cubic perovskite PbSnO3 (Pm-3m), uniaxially strained by +2% along [001] | GW (G0W0 from PBE) | calculated Eg 2.57 eV [experiment: unstrained PbSnO3 (Fd-3m): band gap = 2.8 eV (powder, UV-vis diffuse reflectance)]
Mg4ZnO5 (R-3m), uniaxially strained by -1% along [0001] | SevenNet-0 (machine-learned potential) | total energy per atom referenced to zero strain 0.724 meV/atom | uniaxial tensile stress (negative in compression) -2.371 GPa
BaZrO3 (I4/mcm), uniaxially strained by -0.5% along [001] | HSE06@PBE | calculated Eg 5.11 eV [experiment: unstrained BaZrO3 (cubic perovskite, Pm-3m): band gap = 5.3 eV]
Al8C4S3O (R3m), +1% (0001) biaxial strain | PET-OMat-S (machine-learned potential) | volume per atom 15.4 A^3/atom
rocksalt PbTe | GW (G0W0 from PBE) | calculated Eg 1.06 eV [experiment: band gap = 0.29 eV (bulk)]
spinel CdCr2Se4 (Fd-3m) | DFT (PBE) | maximum local spin moment 2.885 Bohr magnetons
PtGe2 (Pnnm) | r2SCAN meta-GGA (remark: doubtful: it includes the strain energy of another functional's geometry) | enthalpy of formation -0.32 eV/atom
δ′-NbN (P63/mmc) | DFT-LDA | DOS within ~0.2 eV of EF 0.200 states/eV per atom | ⟨vF⟩ 4.815 10⁵ m/s